First-principles data

formula & space group & system & theory & remark & result & experimental value \\
\hline
ordered W0.5Mo0.5O3 & P21, no. 4 & - & PBEsol & - & ΔE_f -2.12 eV/atom & - \\
WCu5 & P6322 & - & PBEsol & - & average DOS within approximately ±0.4 eV of the Fermi level 0.654 states/eV per atom; Hill shear modulus 51.39 GPa; aggregate Young's modulus Y (VRH) 141.6 GPa; elastic tensor component C11 286.4 GPa; elastic tensor component C12 178.6 GPa; elastic tensor component C13 123.7 GPa & - \\
ordered HgSe0.5Te0.5 & P3m1, no. 156 & (11-20) face, 6.7-Å-thick slab & PBEsol & - & ionization potential (IP) 5.32 eV & - \\
BiSbTe3 & R3m, no. 160 & sheet, 2L & PBE+rVV10L & - & calculated direct band gap 0.480 eV & - \\
chalcopyrite CuInSe2 & I-42d & (110) surface, 4.2 Å film & PBE+D3 & - & calculated direct band gap 1.191 eV & bulk CuInSe2 (chalcopyrite, I-42d): band gap 1.04 eV \\
Ge3H & - & sheet, with Cl for the outermost H & PBEsol & - & average nearest-neighbor distance 2.308 Å; height difference Δz between the highest and lowest atoms 11.64 Å; distance from a substituent to the closest unsubstituted atom of the slab 2.165 Å & - \\
ferroelectric LiTaO3 & R3c & (11-20) surface, 10.4 Å film & HSE06@PBE & - & calculated direct band gap 5.274 eV & bulk LiTaO3 (R3c): smallest direct gap 4.9 eV (298 K) \\
Y-123 (YBa2Cu3O7) & - & substitutional N impurity at the O site (N(O)) (site 2 of 4), 7.14% N-doped & r2SCAN & doubtful: the average over energy may be far from the value at the Fermi level itself, and can even change the other way & average DOS within approximately ±0.4 eV of the Fermi level 0.340 states/eV per atom & - \\
1T-TiSe2 & P-3m1 & sheet, 2 layers & LDA & - & cleavage energy E_cl 0.31 J/m^2 & - \\
tin zinc selenide SnZnSe2 & R3m, no. 160 & sheet, layer count 1 & PBE+D3(BJ) & doubtful & conduction band minimum below the vacuum level 3.96 eV & - \\
3C-SiC & - & substitutional N impurity at the C site (N(C)), 3.7% N-doped & PBEsol+D3(BJ) & doubtful & total magnetization of the cell 0.001 μ_B; maximum spin magnetic moment on a single atom 0.000 μ_B & - \\
ZrSiO4 & I41/amd, no. 141 & - & PBE & - & mean atomic volume 11.2 A^3/atom & volume 10.86 Å³/atom (diffraction) \\
ordered Ta0.25Nb0.75C & Pm-3m, no. 221 & - & LAK & - & mean atomic volume 11.4 A^3/atom & - \\
NaCl-type BaTe & - & (110) face, 12.5-Å-thick slab & r2SCAN+rVV10 & - & conduction band minimum below the vacuum level 2.52 eV & BaTe (cubic, Fm-3m): electron affinity 1.43 eV (298 K) \\
B2 NiMn & Pm-3m & neutral Ni-on-Mn antisite, 32-atom cell, Ni-rich & PBE & - & energy of formation -0.05 eV & - \\
ordered Mg0.2Cd0.8S0.2Te0.8 & Cm, no. 8 & neutral vacant Cd site (Va(Cd)) (site 4 of 4), supercell of 30 atoms & PBE+D3(BJ) & doubtful & total magnetization of the cell 0.343 μ_B; maximum spin magnetic moment on a single atom 0.060 μ_B & - \\
LiBC5 & Amm2, no. 38 & (010) face, 3.8-Å-thick slab & RPBE & - & average DOS within approximately ±0.2 eV of the Fermi level 0.175 states/eV per atom & - \\
scandium yttrium nitride ScYN2 & P4/mmm, no. 123 & neutral native Sc interstitial (Sc(i)), supercell of 32 atoms & LDA & doubtful & total magnetization of the cell 0.107 μ_B; maximum spin magnetic moment on a single atom 0.004 μ_B & - \\
copper oxide CuO & P42/mmc, no. 131 & neutral vacant O site (Va(O)), supercell of 32 atoms & PBE & - & avg. 1NN radial relaxation around the defect (+ outward, − inward) -0.134 Å; largest host-atom relaxation distance 0.137 Å & - \\
Ti2Ga intermetallic & - & (10-10) film, slab thickness of about 8 Å & PBE & - & average DOS within approximately ±0.2 eV of the Fermi level 1.591 states/eV per atom & - \\
SrMgSe2 & R-3m & Rb substituting for Sr, under -1.5% of biaxial strain in the (0001) plane ({111} on the underlying cubic axes), 1 in 7 & PBEsol & - & unit-cell edge length a 4.063 Å; lattice constant c 20.60 Å; doped-site bond distance d_avg, averaged over the 6 nearest neighbours 3.166 Å; relative change in mean atomic volume 1.119 % & - \\
zirconium carbide ZrC & R3m, no. 160 & neutral vacant Zr site (Va(Zr)) (site 2 of 2), supercell of 28 atoms & rev-vdW-DF2 & - & calculated energy of the lowest unoccupied state relative to the highest occupied state 0.000 eV & - \\
ordered Ga0.5Al0.5P0.375As0.625 & Pm, no. 6 & neutral Al antisite on the As site (Al(As)) (site 1 of 5), supercell of 32 atoms & PBEsol & - & avg. 1NN radial relaxation around the defect (+ outward, − inward) 0.083 Å; largest host-atom relaxation distance 0.159 Å & - \\
Te5Se & P2, no. 3 & (100) face, 5.8-Å-thick slab & PBE & - & conduction band minimum below the vacuum level 4.70 eV & - \\
LaPd2Sb2 & P4/nmm & (100) surface, 4.6 Å film & r2SCAN & - & average DOS within approximately ±0.2 eV of the Fermi level 0.482 states/eV per atom & - \\
L12 Pd3Au & - & neutral vacant Pd site (Va(Pd)), in the gold-rich limit, using a cell of 32 atoms & PBE & doubtful & energy of formation 1.05 eV & - \\
ordered In0.5Ga0.5Te & P63mc, no. 186 & sheet, 3L & optB86b-vdW & doubtful & conduction band minimum below the vacuum level 4.26 eV & - \\
coloradoite (HgTe) & - & (110) face, 11.6-Å-thick slab & SevenNet-l3i5 (machine-learned potential) & - & surface energy γ 0.09 J/m^2 & - \\
ordered In0.75Ga0.25Te0.5Se0.5 & P3m1, no. 156 & neutral vacant Ga site (Va(Ga)), 32-atom cell, chemical potentials of the pure elements & r2SCAN+D3(BJ) & - & energy of formation 2.31 eV & - \\
zirconium titanium indium nitride ZrTiInN & P-6m2, no. 187 & - & PBE & - & bulk modulus K 133 GPa & - \\
zinc-blende AlP & - & - & PET-MAD-S 1.6+D3(BJ) (machine-learned potential) & - & isotropic aggregate V_P 7.846 km s⁻¹; shear sound speed (polycrystalline) 4.503 km s⁻¹; θ_D from elastic constants 546.4 K & Debye temperature 687 K (300 K) \\
FeB-type TiSi & Pnma, no. 62 & (001) face, 7.4-Å-thick slab & PBEsol & - & workfunction 4.12 eV & - \\